DFT results

When monoclinic Pb₂SnSe₃ in P2₁/m, monoclinic is calculated with HISS, the calculated lowest direct band-gap energy E_dir is 0.339 eV. Experimentally, Pb2SnSe3 (alloy, Fm-3m) has a band gap of 0.1 eV (film, doped, 2 K, infrared Landau-level magneto-spectroscopy).
We ran hybrid DFT (HSE06) on hexagonal RbCl in P6₃/mmc, hexagonal and found that its calculated lowest direct band-gap energy E_dir is 5.790 eV. When RbCl (NaCl type, Fm-3m) is measured, the band gap is 8.2 eV.
We ran hybrid DFT (HSE06) on orthorhombic ordered Rb₀.₅Li₀.₅Br in Immm, orthorhombic (3 GPa) and found that its calculated lowest direct band-gap energy E_dir is 5.579 eV.
When triclinic NbS₂F₂ in P1̄, triclinic (1 GPa) is calculated with DFT (LDA), the calculated lowest direct band-gap energy E_dir is 1.571 eV.
We ran evGW0@r2SCAN on SbF3 in Ama2 (at 2 GPa) and found that its calculated lowest direct band-gap energy E_dir is 7.804 eV.
When trigonal ordered Ba₀.₅Sr₀.₅AlGaO₄ in P3̄, trigonal ((0001) in-plane biaxial strain of -0.5%) is calculated with TASK, the calculated lowest direct band-gap energy E_dir is 5.958 eV.
We ran hybrid DFT (HSE06) on trigonal Cs₃Br₂I in P3̄m1, trigonal and found that its calculated lowest direct band-gap energy E_dir is 4.861 eV.
We ran DFT (r2SCAN) on trigonal ordered Cs₁.₅Rb₀.₅NaP in P3m1, trigonal and found that its calculated lowest direct band-gap energy E_dir is 0.767 eV.
We ran DFT (PBEsol) on hexagonal CsSrCO₃F in P6̄m2, hexagonal ((112̄0) in-plane biaxial strain of -0.75%) and found that its calculated lowest direct band-gap energy E_dir is 4.415 eV.
When monoclinic SrInClBr₂ in P2₁/m, monoclinic ((001) in-plane biaxial strain of +1.2%) is calculated with hybrid DFT (HSE06), the calculated lowest direct band-gap energy E_dir is 3.768 eV.
When In4P3As in P3m1 is calculated with vdW-DF3-opt2 (remark: doubtful: the gap is so narrow that the bands may be crossed or inverted), the calculated lowest direct band-gap energy E_dir is 0.054 eV.
When rhombohedral CdAlAsTe in R3m, rhombohedral is calculated with hybrid DFT (HSE06), the calculated lowest direct band-gap energy E_dir is 1.081 eV.
When BaSb2Al2O7 in R32 (+1.2% uniaxial strain along [11-20]) is calculated with hybrid DFT (HSE06), the calculated lowest direct band-gap energy E_dir is 4.716 eV.
We ran hybrid DFT (HSE06) on monoclinic MgCu₂SnOSe₃ in Cm, monoclinic and found that its calculated lowest direct band-gap energy E_dir is 0.784 eV.
We ran HSE12 on orthorhombic Ga₂AlP₂As in Imm2, orthorhombic and found that its calculated lowest direct band-gap energy E_dir is 2.781 eV.
When cubic BAs (uniaxial [001] strain of -3%) is calculated with DFT (PBEsol), the calculated lowest direct band-gap energy E_dir is 2.877 eV. Measurements on unstrained BAs (F-43m) find a smallest direct gap of 4.12 eV (298 K, ellipsometry).
We ran AK13 on monoclinic CsKPb₂O₃ in C2, monoclinic and found that its calculated lowest direct band-gap energy E_dir is 2.966 eV.
When AlB2N3 in Imm2 (-0.5% uniaxial strain along [010]) is calculated with WC, the calculated lowest direct band-gap energy E_dir is 3.291 eV.
When orthorhombic InAl₅PAs₅ in Pmm2, orthorhombic (8 GPa) is calculated with DD-r2SCANH, the calculated lowest direct band-gap energy E_dir is 2.111 eV.
When SrWO4 in I41/a (on the lattice of BaWO4) is calculated with hybrid DFT (HSE06), the calculated lowest direct band-gap energy E_dir is 6.099 eV.
We ran hybrid DFT (HSE06) on monoclinic Cs₂CaCd₂S₄ in C2/m, monoclinic (uniaxial [100] strain of +2.4%) and found that its calculated lowest direct band-gap energy E_dir is 3.005 eV.
We ran r2SCANh on rhombohedral AlTe in R3̄m, rhombohedral ((0001) in-plane biaxial strain of +0.75%) and found that its calculated lowest direct band-gap energy E_dir is 2.275 eV.
When LaO2 in C2/m is calculated with CAM-B3LYP, the calculated lowest direct band-gap energy E_dir is 8.877 eV.
When trigonal LaYO₃ in P3̄m1, trigonal is calculated with DD-r2SCANH, the calculated lowest direct band-gap energy E_dir is 6.266 eV.
We ran hybrid DFT (HSE06) on corundum-type In2O3 in R-3c and found that its calculated lowest direct band-gap energy E_dir is 2.740 eV. Measurements on In2O3 (Ia-3) find a band gap of 2.93 eV (single crystal, photoelectron spectroscopy).
When TlNbO4 in P2/c is calculated with hybrid DFT (HSE06), the calculated lowest direct band-gap energy E_dir is 3.697 eV.
When monoclinic ordered SrPb₂Sb₁.₅As₀.₅ in Cm, monoclinic is calculated with N12-SX, the calculated lowest direct band-gap energy E_dir is 0.370 eV.
When orthorhombic CsNa₂Bi in Pmmn, orthorhombic is calculated with HSE12s, the calculated lowest direct band-gap energy E_dir is 0.461 eV.
When tetragonal InAsO₄ in I4₁/a, tetragonal is calculated with HSE06@PBE, the calculated lowest direct band-gap energy E_dir is 3.221 eV.
When orthorhombic Sr₂Ag₂AsPO₈ in Amm2, orthorhombic (uniaxially strained by +2% along [010], zero transverse strain) is calculated with MGGAC, the calculated lowest direct band-gap energy E_dir is 3.076 eV.
When monoclinic BaHfAs₂O₈ in C2/m, monoclinic is calculated with hybrid DFT (HSE06), the calculated lowest direct band-gap energy E_dir is 6.216 eV.
We ran hybrid DFT (HSE06) on trigonal ordered Cd₀.₅Zn₀.₅Te in P3m1, trigonal (remark: doubtful) and found that its calculated lowest direct band-gap energy E_dir is 0.210 eV.